[HSE06 hybrid DFT] Ta2Pd4Au3 (space group C2/m): calculated E_gap = 0.00 eV
[PBEsol+D3(BJ)] C₂₀H₂₀S₂ (space group P1̄, #2), P = 1 GPa: calculated E_gap = 2.64 eV
[HSE06 hybrid DFT] Ag1 Br1 Mg2 O6 (space group R3, #146): calculated E_gap = 0.00 eV
[DD-RSH-CAM] Bi2WO6 (space group Aea2), +1% biaxial strain in the (100) plane: calculated E_gap = 4.31 eV
[mBJ] Ge1 O2 (space group Ama2, #40): calculated E_gap = 6.54 eV [experimental value: Ge1 O2 (rutile, P42/mnm): band gap 4.68 eV (10 K, optical absorption)]
[HSE06 hybrid DFT] Mo3 S6 Se2 W1 (space group Imm2, #44), shear strain of +5.4% between the [001] and [100] directions: calculated E_gap = 1.19 eV
[PBEsol+D3(BJ)] Au2 Ba1 Si1 (space group P6₃/mmc, #194): calculated E_gap = 0.00 eV
[HSE06 hybrid DFT] Y2PbC (space group P63/mmc): calculated E_gap = 0.00 eV
[HSE06 hybrid DFT] Ba1 Sb1 Sr1 (space group I4/mmm, #139): calculated E_gap = 0.00 eV
[r2SCAN meta-GGA] B1 Ga4 In3 Sb8 (space group P3m1, #156), under uniaxial strain of +2.4% in the [112̄0] direction: calculated E_gap = 0.00 eV
[r2SCAN meta-GGA] C2 Sn1 Zn1 Zr4 (space group P6̄m2, #187), keeping the Ta₄ZnSnC₂ lattice: calculated E_gap = 0.00 eV
[HSE06 hybrid DFT] Ru3Pt (space group Imm2): calculated E_gap = 0.00 eV